First-principles data

We ran PBE on SnGeSi6 (Cm) (Cm order with 67% unlike pairs) and found that its ΔE vs. P-42m order is -5.028 meV/atom.
We ran PBEsol on monoclinic Sc5AlN6 (Cm, #8) (on the lattice of Ga5AlN6) and found that its avg. NN distance rNN is 1.992 Å and its ⟨d⟩ from the Sc site to its 4 NNs is 2.097 Å.
In the lab, unstrained CrBr3 (R-3) shows a volume of 25.74 Å³/atom (diffraction). When CrBr3 (R-3) (-1% biaxial strain in the (0001) plane) is calculated with rev-vdW-DF2, the volume is 25.9 Å³ per atom.
When orthorhombic butter of arsenic (AsCl3) (P2_12_12_1, #19) (-1% uniaxial strain along [001]) is calculated with HSE06@PBE, the computed band gap Eg is 4.89 eV.
When orthorhombic NbWCN (Pmm2, #25) (-1.5% biaxial strain in the (010) plane) is calculated with PBEsol, the min. optical phonon freq. at Γ (imag. as negative) is 208.8 cm⁻¹.
We ran MACE-MPA-0 (machine-learned potential) on monoclinic Al6AsSb5 (Cm, #8) and found that its bulk modulus is 55 GPa.
When monoclinic ordered Hf0.25Zr0.5Ti0.25Si (Pm, #6) (+2.4% biaxial strain in the (100) plane) is calculated with MACE-MPA-0 (machine-learned potential), the strain energy is 19.11 meV/atom and the average in-plane stress (tensile positive) is 7.080 GPa.
We ran rVV10 on triclinic ordered SnSiTe2.25S0.75 (P1, #1) (on the lattice of Sn4Ge4Te9S3) and found that its computed minimum direct band gap is 0.896 eV.
We ran PBE on trigonal lanthanum lutetium oxide (LaLuO3) (P3m1, #156) and found that its min. optical phonon freq. at Γ (imag. as negative) is 98.02 cm⁻¹.
We ran PET-OMat-S (machine-learned potential) on α-quartz silicon(IV) oxide (-1.5% biaxial strain in the (0001) plane) and found that its min. optical phonon freq. at Γ (imag. as negative) is 122.5 cm⁻¹.
We ran PBEsol on orthorhombic ordered Zr0.25Ti0.75Se2 (Cmmm, #65) (remark: doubtful: it includes the strain energy of another functional's geometry) and found that its formation energy from the elements is -1.03 eV per atom.
When tetragonal Fe3Co2Pt (P4/mmm, #123) is calculated with PBEsol, the formation energy from the elements is -0.06 eV per atom.
We ran PBEsol on orthorhombic Mg2Cd4SeTe5 (Pmm2, #25) and found that its mh* (harmonic average over directions) is 0.237 m0, its Voigt–Reuss–Hill shear modulus is 13.29 GPa, its E_VRH is 35.99 GPa, its Hill-averaged Poisson ratio is 0.355 and its polycrystalline longitudinal sound velocity is 3.395 km s⁻¹.
When a two-dimensional crystal of BiSb5Te9 (-2% uniaxial strain in its plane, at right angles to a shortest lattice vector) is calculated with HSE06@PBE, the EA is 4.11 eV.
We ran SevenNet-0 (machine-learned potential) on rhombohedral BiRuO3 (R3m, #160) and found that its volume is 13.8 Å³ per atom.
When WN2 (R-3m) is measured, the volume is 13.18 Å³/atom (diffraction). When hexagonal tungsten dinitride (WN2) (P-6m2, #187) is calculated with SevenNet-0 (machine-learned potential), the volume is 9.7 Å³ per atom.
When alpha-Hg2MoO4 (C2/c) (+0.8% uniaxial strain along [001]) is calculated with r²SCAN+rVV10, the a is 8.706 Å, the unit-cell edge length b is 11.54 Å, the lattice parameter c is 4.935 Å, the density is 8.257 g/cc, the avg. NN distance rNN is 1.913 Å and the smallest first-neighbour distance of oxygen is 1.748 Å.
We ran PBE on orthorhombic TaNi3 (-3.6% uniaxial strain along [010], other dimensions held) and found that its N(E) within ~0.2 eV of EF is 0.587 states/eV per atom, its strain energy is 21.51 meV/atom and its tension-positive uniaxial stress is -16.16 GPa.
We ran revPBE on a sheet of ZrSSe and found that its ionization potential (IP) is 5.73 eV.
In experiments on Ba2YNbO6 (Fm-3m), a = 8.432 Å (diffraction) and the density is 6.11 g/cm³. We ran PBE on Ba2YNbO6 (Fm-3m) and found that its a is 8.504 Å, its density is 5.967 g/cc, its avg. NN distance rNN is 2.231 Å, its smallest first-neighbour distance of yttrium is 2.245 Å and its distance from Y to its farthest first-shell neighbor is 2.245 Å.
We ran LDA on trigonal GaB2N2P (P3m1, #156) and found that its a is 2.983 Å, its lattice parameter c is 7.389 Å, its density is 4.384 g/cc, its avg. NN distance rNN is 1.640 Å, its smallest first-neighbour distance of phosphorus is 1.879 Å and its distance from P to its farthest first-shell neighbor is 1.879 Å.
We ran PBEsol on rhombohedral ordered Sn0.25Si0.25Ge0.5 (R3m, #160) (+2.4% uniaxial strain along [0001]) and found that its volume is 25.2 Å³ per atom.
When tetragonal NbCo2Al (P4/mmm, #123) is calculated with PBE, the N(E) within ~0.2 eV of EF is 0.753 states/eV per atom, the average vF is 3.707 10⁵ m/s, the Voigt–Reuss–Hill shear modulus is 91.43 GPa, the E_VRH is 236.9 GPa, the C11 is 301.6 GPa and the C12 is 131.0 GPa.
When tetragonal ordered Ta0.8Nb0.2C (I4/mmm, #139) (at 8 GPa) is calculated with PBE, the volume is 10.9 Å³ per atom.
When W2RuFe3 (Ama2) (+0.5% biaxial strain in the (010) plane) is calculated with MACE-MPA-0 (machine-learned potential), the volume is 12.9 Å³ per atom.
We ran PBE on rhombohedral ordered In0.25Al0.75P (R3m, #160) and found that its computed minimum direct band gap is 1.890 eV.
When orthorhombic ordered LiTa0.5Nb0.5O3 (Pmm2, #25) is calculated with PBEsol, the volume is 12.3 Å³ per atom.
When monoclinic ordered Na0.25Li0.75Ta0.5Nb0.5O3 (Cm, #8) (+3% biaxial strain in the (001) plane) is calculated with PBE, the computed band gap Eg is 3.58 eV.
When orthorhombic ordered Sn0.5Si0.5O2 (Fmmm, #69) (on the lattice of GeSiO4) is calculated with r2SCAN (remark: doubtful), the mh* (harmonic average over directions) is 1.605 m0.
When unstrained Sc2O3 (Ia-3) is measured, the static permittivity is 14. We ran PBEsol on rhombohedral scandium sesquioxide (Sc2O3) (R-3c, #167) (+2% uniaxial strain along [0001], other dimensions held) and found that its static dielectric constant κ is 21.7.
We ran vdW-DF-C09 on monoclinic ZrNbRu2Si2 (Pm, #6) and found that its N(E) within ~0.4 eV of EF is 0.624 states/eV per atom.
We ran PBE on AgAl3 (P4/mmm) and found that its N(E) within ~0.2 eV of EF is 0.365 states/eV per atom.